Calculated properties

Task: estimate the r2SCAN+rVV10 result for Ba1 Mg1 S3 Sr1 [Pnma].
Answer: volume 26 Å³/atom

Q: What does r2SCAN give for B1 Fe2 Si2 Y2 [C2/m]?
A: The volume is 16 Å³/atom.

Task: estimate the r2SCAN result for Al1 Au2 Pd8 [C2/m].
Answer: volume 15 Å³/atom

Task: estimate the r2SCAN result for Al1 Au1 La1 [Pnma].
Answer: volume 23 Å³/atom

Task: estimate the r2SCAN result for Al3 Cu2 Ru1 [P4/mmm].
Answer: volume 13 Å³/atom

Task: estimate the r2SCAN result for Ca2 O6 Pt1 Sn1 [P21/c].
Answer: volume 12 Å³/atom

Task: estimate the r2SCAN result for Fe1 Ni14 Ru1 [Amm2].
Answer: volume 11 Å³/atom

Task: estimate the r2SCAN result for Ag2 Yb3 [P4/mbm].
Answer: volume 27 Å³/atom
In the lab, it shows a volume of 28.49 Å³/atom (diffraction).

Q: What does r2SCAN give for Ir1 K1 O3 [Pn-3]?
A: The volume is 14 Å³/atom.

Task: estimate the r2SCAN result for Al1 Au2 Ca8 [C2/m].
Answer: volume 32 Å³/atom

Task: estimate the r2SCAN result for SrRh(PO4)2 [C2/m].
Answer: volume 13 Å³/atom

Task: estimate the r2SCAN+U result for Cl2 F4 K2 Mo1 [C2/m].
Answer: volume 25 Å³/atom

Q: What does r2SCAN+rVV10 give for Bi7 Sb3 [R3m]?
A: The volume is 34 Å³/atom.

Task: estimate the r2SCAN result for F3 Gd2 N1 [Ibam].
Answer: volume 15 Å³/atom

Task: estimate the r2SCAN result for Lu1 Ni5 Sn1 [Pnma].
Answer: volume 14 Å³/atom

Q: What does r2SCAN+U give for Ce1 Na2 O4 V1 [P2/m]?
A: The volume is 13 Å³/atom.

Task: estimate the r2SCAN result for Ge2 La1 Mg5 [Immm].
Answer: volume 23 Å³/atom

Q: What does r2SCAN give for O5 Pb1 Sr4 [I4]?
A: The volume is 17 Å³/atom.

Q: What does r2SCAN give for CsK3Cd2Pb2 [Pm]?
A: The volume is 41 Å³/atom.

Q: What does r2SCAN give for Ce1 Pb1 Pd1 [P-62m]?
A: The volume is 24 Å³/atom.

Q: What does r2SCAN give for Fe2 Pd9 Rh1 [P4/mmm]?
A: The volume is 15 Å³/atom.

Task: estimate the r2SCAN+rVV10 result for Cu1 Te3 [R-3m].
Answer: volume 25 Å³/atom

Task: estimate the r2SCAN+rVV10 result for C6H7IO3 [P21].
Answer: volume 11 Å³/atom
In experiments on it, the volume is 11.40 Å³/atom (298 K, diffraction).

Task: estimate the r2SCAN result for Al3 Hf3 Ni2 Rh1 [P-62m].
Answer: volume 16 Å³/atom

Q: What does r2SCAN give for Ca1 Mg1 Pb1 [Pnma]?
A: The volume is 28 Å³/atom.

Q: What does r2SCAN give for Ge1 Pt2 Si1 Sr1 [P4/nmm]?
A: The volume is 19 Å³/atom.

Q: What does r2SCAN give for Nb1 Ta2 W5 [I4/mmm]?
A: The volume is 17 Å³/atom.

Task: estimate the r2SCAN result for B2 Cr1 [R-3m].
Answer: volume 8 Å³/atom
Measurements on B2 Cr1 (P6/mmm) find a volume of 7.82 Å³/atom (diffraction).

Q: What does r2SCAN give for I1 Mg1 N1 Zn1 [Pnma]?
A: The volume is 21 Å³/atom.

Q: What does r2SCAN give for Ga1 O12 P4 Rb1 [C2/m]?
A: The volume is 15 Å³/atom.

Task: estimate the r2SCAN result for BaCoRhP2 [I-4m2].
Answer: volume 19 Å³/atom

Task: estimate the r2SCAN result for LaNiIrGe2 [P4/nmm].
Answer: volume 18 Å³/atom